Computed values

Q: What does r²SCAN give for molybdenum in Fm-3m, #225?
A: The density of electronic states g(E) within roughly 0.2 eV on either side of the Fermi level is 1.107 states/eV per atom and the mean Fermi speed is 5.923 10⁵ m/s.

Task: estimate the AM05 result for a 2D slab of TaAsCl (+3.2% uniaxial strain along a shortest lattice vector, other dimensions held).
Answer: density of electronic states g(E) within roughly 0.2 eV on either side of the Fermi level 0.603 states/eV per atom

Task: estimate the GGA-PBEsol result for WReS6 in P4/mmm, #123.
Answer: density of electronic states g(E) within roughly 0.2 eV on either side of the Fermi level 0.783 states/eV per atom

Q: What does LDA give for LaRh5 in P6/mmm?
A: The density of electronic states g(E) within roughly 0.2 eV on either side of the Fermi level is 1.225 states/eV per atom.

Q: What does r²SCAN give for NiIn2 in P-3m1, #164?
A: The density of electronic states g(E) within roughly 0.2 eV on either side of the Fermi level is 0.596 states/eV per atom and the mean Fermi speed is 6.115 10⁵ m/s.

Task: estimate the GGA-PBEsol result for NaPb3 in Pm-3m.
Answer: density of electronic states g(E) within roughly 0.2 eV on either side of the Fermi level 0.499 states/eV per atom

Q: What does GGA-PBEsol give for MoPtNiAl3 in Amm2 (+2.4% uniaxial strain along [100])?
A: The density of electronic states g(E) within roughly 0.2 eV on either side of the Fermi level is 0.600 states/eV per atom, the strain energy per atom is 2.145 meV atom⁻¹ and the applied uniaxial stress (σ > 0 for tension) is 2.690 GPa.

Q: What does LDA give for FePtNi6 in P4/mmm?
A: The density of electronic states g(E) within roughly 0.2 eV on either side of the Fermi level is 1.345 states/eV per atom, the spin polarization ratio near the Fermi energy is -53.47 % and the maximum spin magnetic moment on a single atom is 2.703 μB.

Task: estimate the GGA-PBE result for MoWO5 in I4mm, #107.
Answer: density of electronic states g(E) within roughly 0.2 eV on either side of the Fermi level 0.409 states/eV per atom

Task: estimate the LDA result for Hf4C3N in Pm-3m, #221.
Answer: density of electronic states g(E) within roughly 0.2 eV on either side of the Fermi level 0.178 states/eV per atom

Q: What does GGA-PBEsol give for TaNbMoP3 in P3m1?
A: The density of electronic states g(E) within roughly 0.2 eV on either side of the Fermi level is 0.378 states/eV per atom.

Task: estimate the GGA-PBEsol result for HfZrSe2Te2 in P2/m, #10 (on the lattice of HfPtSe2Te2) (remark: doubtful).
Answer: density of electronic states g(E) within roughly 0.2 eV on either side of the Fermi level 0.250 states/eV per atom

Q: What does GGA-PBEsol give for TiMo in R-3m, #166?
A: The density of electronic states g(E) within roughly 0.2 eV on either side of the Fermi level is 1.239 states/eV per atom.

Q: What does r²SCAN give for TiFeAs in P-62m, #189?
A: The density of electronic states g(E) within roughly 0.2 eV on either side of the Fermi level is 0.476 states/eV per atom, the spin polarization ratio near the Fermi energy is 13.21 % and the maximum spin magnetic moment on a single atom is 1.906 μB.

Experimentally, CoNi (alloy, Fm-3m) has an ordered moment of 1.8 μB (for Co, neutron diffuse scattering).
Q: What does GGA-PBEsol give for CoNi in R-3m, #166?
A: The density of electronic states g(E) within roughly 0.2 eV on either side of the Fermi level is 1.086 states/eV per atom, the mean Fermi speed is 3.414 10⁵ m/s, the spin polarization ratio near the Fermi energy is -71.33 %, the maximum spin magnetic moment on a single atom is 1.599 μB and the relative total energy (P4/nmm phase taken as zero) is 3.32 meV atom⁻¹.

Task: estimate the SCAN result for In in Pm-3m.
Answer: density of electronic states g(E) within roughly 0.2 eV on either side of the Fermi level 0.503 states/eV per atom and mean Fermi speed 14.33 10⁵ m/s

Q: What does r²SCAN give for PtCoSi in Pm, #6 (on the lattice of PtPdSi)?
A: The density of electronic states g(E) within roughly 0.2 eV on either side of the Fermi level is 0.294 states/eV per atom, the spin polarization ratio near the Fermi energy is -48.38 % and the maximum spin magnetic moment on a single atom is 1.806 μB.

Task: estimate the RPBE result for Co3PdMn2 in P3m1, #156 (+6.75% shear strain between [0001] and [11-20]).
Answer: density of electronic states g(E) within roughly 0.2 eV on either side of the Fermi level 1.201 states/eV per atom, spin polarization ratio near the Fermi energy -35.35 % and maximum spin magnetic moment on a single atom 1.789 μB

Task: estimate the RPBE result for PtPdSi2 in Pmc2_1, #26 (-3% biaxial strain in the (001) plane) (remark: doubtful: the k-mesh, or the interpolation on it, may be too coarse).
Answer: density of electronic states g(E) within roughly 0.2 eV on either side of the Fermi level 0.260 states/eV per atom

Task: estimate the GGA-PBEsol result for germanium-IV (at 8 GPa).
Answer: density of electronic states g(E) within roughly 0.2 eV on either side of the Fermi level 0.193 states/eV per atom and relative enthalpy ΔH (vs. diamond structure) 19.74 meV atom⁻¹

Task: estimate the GGA-PBE result for FeAg in R-3m, #166 (-0.8% biaxial strain in the (10-10) plane).
Answer: density of electronic states g(E) within roughly 0.2 eV on either side of the Fermi level 0.909 states/eV per atom, mean Fermi speed 3.802 10⁵ m/s, spin polarization ratio near the Fermi energy -67.99 %, maximum spin magnetic moment on a single atom 2.822 μB, strain energy per atom 1.221 meV atom⁻¹ and mean biaxial stress (tension positive) -1.565 GPa

Q: What does RPBE give for Ru3Pt in Imm2 (+2.25% biaxial strain in the (001) plane, other dimensions held)?
A: The density of electronic states g(E) within roughly 0.2 eV on either side of the Fermi level is 1.208 states/eV per atom and the mean Fermi speed is 3.582 10⁵ m/s.

Task: estimate the r²SCAN result for SnSi4C2Ge3 in Cm, #8.
Answer: density of electronic states g(E) within roughly 0.2 eV on either side of the Fermi level 0.038 states/eV per atom

Task: estimate the rVV10 result for B2NP in P-3m1.
Answer: density of electronic states g(E) within roughly 0.2 eV on either side of the Fermi level 0.098 states/eV per atom